Simulation summary

Experimentally, B1 N1 (hexagonal (layered), P63/mmc) has a smallest direct gap of 6.42 eV (film, 300 K, photocurrent excitation spectroscopy). HSE06@PBE gives a two-dimensional structure of B1 N1 (Fmm2) (3-layer) a calculated lowest direct bandgap of 5.549 eV.

DFT-r2SCAN predicts that a neutral Zn vacancy in RbZn4As3 (P4/mmm) (32-atom cell, from the pure elements) (remark: doubtful) has a formation energy E_f of 1.10 eV.

PW91 gives Ag9 Au1 Bi2 (Cmmm) a DOS near EF (about ±0.4 eV) of 0.297 states/eV per atom.

DFT (LDA) gives a neutral germanium-on-lead antisite in Ge1 O4 Pb1 (Pmn2_1) (24-atom simulation cell, with respect to the elemental phases) a formation energy E_f of -2.47 eV.

HSE06@PBE predicts that the γ-Y2Si2O7(010) surface (5.4 Å thick film) has an electron affinity χ of 2.02 eV.

AM05+U gives F substituting for O (1-fold site) in PbTi2SnO6 (P4mm) (16.7% F) (remark: doubtful) a calculated largest spacing between adjacent energy levels near the Fermi level of 1.362 eV.

DFT-PBEsol gives C5 Ge3 Pb1 Si1 (R3m) a ρ_calc of 6.703 g/cm3, an average distance from each atom to its closest neighbor of 1.968 angstrom, a unit cell dimension a of 3.290 angstrom, a c of 40.69 angstrom, an average distance d_avg from Si to the 4 nearest atoms of 1.959 angstrom and an average distance d_avg from Ge to the 4 nearest atoms of 1.996 angstrom.

DFT (LDA) predicts that the Ge1 Si1 W1(100) surface (I4mm) (4.9 Å thick film) has a DOS near EF (about ±0.2 eV) of 0.504 states/eV per atom.

MACE-MPA-0+D3(BJ) (machine-learned potential) gives Ga1 In1 N12 Sc4 Y6 (C2/m) (remark: doubtful: the cell and its end members may not have kept one structure) an alloy formation enthalpy from the P2/m parent compounds Y3Sc2InN6 and Y3Sc2GaN6 of -0.127 meV/atom.

DFT (LDA) gives the Ga1 In1 O4 Zn1(11-20) surface (R3m) (8.4 Å thick film) (remark: doubtful: it includes the strain energy of another functional's geometry) a surface energy of 1.42 J/m2.

DFT-PBEsol predicts that Al2 Co1 Pt1 (P2_1) has a net magnetic moment μ of 0.14 μB per atom.

RPBE gives a two-dimensional structure of O3 Pb4 S1 an E_vac − E_VBM of 3.68 eV.

DFT (LDA) gives a two-dimensional structure of alpha-Bi2Se3 (2-layer) an electron affinity χ of 5.45 eV.

HSE03 predicts that Zn substituting for In in InGa3S4 (P3m1) (1 in 4) (remark: doubtful) has a total spin moment ms of the cell of 0.500 Bohr magnetons and a highest spin magnetic moment among all atomic sites of 0.043 Bohr magnetons.

DFT-PBEsol gives tellurium-site bismuth in altaite (PbTe) (1 in every 16 substituted) (remark: doubtful) a total spin moment ms of the cell of 0.145 Bohr magnetons and a highest spin magnetic moment among all atomic sites of 0.028 Bohr magnetons.

PBE+D3(BJ) predicts that a two-dimensional structure of Hf3 Se8 Zr1 (C2/m) (2-layer) has an electron affinity χ of 5.10 eV.

rVV10 predicts that a neutral vacancy on the iron sublattice in Br3 Fe1 (R-3) (in-plane strain: -2.4% biaxial, plane: (0001), cell size: 32 atoms, μ_Fe at the Fe-rich limit) has a formation energy E_f of 3.32 eV.

As measured, Sn3N4 (Fd-3m) has an ionisation energy of 5.9 eV (film). DFT-r2SCAN gives the (0001) surface of β-Sn3N4 (P63/m) (6.9 Å film) an E_vac − E_VBM of 6.06 eV.

DFT-PBE predicts that a neutral vacancy on the cadmium sublattice in Cd2 O7 Ta2 (Fd-3m) (44-atom simulation cell, with respect to the elemental phases) has a formation energy E_f of 4.96 eV.

DFT-PBE predicts that the orthorhombic TiNiSi(010) surface (Pnma) (5.4 Å thick film) has a work function Φ of 4.21 eV.

DFT-PBE predicts that La1 Sc1 Si1 (I4/mmm) has a volume per atom of 25.3 Å³ per atom.

DFT-PBE gives a two-dimensional structure of Ga6 S1 Se5 (remark: doubtful) an electron affinity χ of 3.80 eV.

DFT-PBE predicts that a neutral H interstitial in NbO (Pm-3m) (24-atom cell, O-rich) (remark: doubtful: it includes the strain energy of another functional's geometry) has a formation energy E_f of -0.23 eV.

DFT-PBE predicts that Fe6Co4NiPt (C2/m) has a DOS near EF (about ±0.4 eV) of 0.916 states/eV per atom, a spin polarisation near the Fermi level of -59.25 % and a highest spin magnetic moment among all atomic sites of 2.717 Bohr magnetons.